Computed values

formula & space group & system & method & average volume per atom [Å^3/atom] & measured \\
\hline
Cs$_{2}$SrBr$_{4}$ & #139 & - & r2SCAN & 45.7 & - \\
AgZn$_{2}$O(BO$_{3}$) & #14 & - & HSE06 & 13.4 & - \\
TmGaS$_{3}$ & #40 & - & HSE06+D3 & 23.6 & - \\
Lu$_{2}$FeC$_{4}$ & #72 & - & r2SCAN+rVV10 & 11.9 & - \\
Zn$_{4}$CrSn$_{3}$P$_{16}$O$_{48}$ & #1 & - & r2SCAN & 13.1 & - \\
TiNb$_{3}$O$_{6}$ & #148 & - & r2SCAN+U & 13.1 & - \\
Rb$_{2}$Pd(BrO$_{3}$)$_{6}$ & #148 & - & r2SCAN & 16.0 & - \\
Cu2MoO4 & P-1 & no spin & r2SCAN & 13.1 & - \\
In2Ge2O7 & P21/c & - & r2SCAN+rVV10 & 12.8 & In2Ge2O7 (C2/m): volume = 12.73 Å³/atom (300 K, diffraction) \\
L11 PtCu & R-3m & - & r2SCAN & 13.6 & - \\
Sc3Se2S2 & C2/m & - & PBEsol & 20.4 & - \\
Tb$_{4}$Pd$_{4}$Tl$_{2}$H & #38 & no spin & r2SCAN & 20.4 & - \\
NaSmTe$_{2}$ & #166 & - & r2SCAN & 32.8 & - \\
Na$_{2}$UGeO$_{6}$ & #84 & - & HSE06 & 14.1 & - \\
TiNbB$_{2}$ & #38 & - & r2SCAN & 11.0 & - \\
RbFeF$_{4}$ & #123 & - & r2SCAN+U & 16.2 & RbFeF4 (Pbcm): volume = 15.10 Å³/atom (diffraction) \\